Experimentally, YB2C2 (P4/mbm) has a shear modulus of 87 GPa (polycrystal), a Young's modulus of 207 GPa (polycrystal) and a bulk modulus of 116 GPa (polycrystal). YB2C2 (P4/mbm, tetragonal) was studied in r²SCAN, where its G equals 131 GPa, its modulus of elasticity in tension equals 318 GPa, its Poisson ratio (ν) equals 0.21, its ρ_calc equals 4.39 g/cm3, its bulk modulus under hydrostatic loading equals 162 GPa and its universal elastic anisotropy index equals 0.99.